| Compound | Space group | Method | Result | lab value |
|---|---|---|---|---|
| B33 PtHf | - | r2SCAN-L | lattice parameter along the a axis 3.408 Å; b-axis lattice constant 10.341 Å; cell parameter along the c axis 4.289 Å | - |
| Na2Te | Fm-3m | r2SCAN-L | lattice parameter along the a axis 7.237 Å | a = 7.329 Å (antifluorite) |
| Ca₄LaO₁₀B₃ | Cm | DFT-LDA | lattice parameter along the a axis 8.021 Å; b-axis lattice constant 15.767 Å; cell parameter along the c axis 3.565 Å; angle β between lattice vectors a and c 101.31 degrees | a = 8.166, b = 16.076, c = 3.631 Å (295 K, powder XRD, on the paper's own axes) |
| thenardite-type Cd₂SiO₄ | - | DFT (PBEsol) | lattice parameter along the a axis 6.004 Å; b-axis lattice constant 9.826 Å; cell parameter along the c axis 11.820 Å | a = 6.011 Å (single crystal, single-crystal X-ray diffraction, on the paper's own axes) |
| rock-salt TaC | Fm-3m | LAK | lattice parameter along the a axis 4.484 Å | a = 4.454 Å (cubic) |
| diaspore (AlO(OH)) | Pnma | LAK | lattice parameter along the a axis 9.458 Å; b-axis lattice constant 2.855 Å; cell parameter along the c axis 4.442 Å | a = 9.421, b = 2.845, c = 4.401 Å (diffraction, on the paper's own axes) |
| chalcopyrite LiInTe2 | I-42d | PBE0 | lattice parameter along the a axis 6.473 Å; cell parameter along the c axis 12.639 Å | a = 6.398, c = 12.46 Å |
| GaBa₂Se₄ | P2₁/c | BEEF-vdW | lattice parameter along the a axis 13.460 Å; b-axis lattice constant 6.560 Å; cell parameter along the c axis 21.179 Å; angle β between lattice vectors a and c 104.56 degrees | a = 13.239, b = 6.431, c = 20.643 Å (single crystal, single-crystal X-ray diffraction, on the paper's own axes) |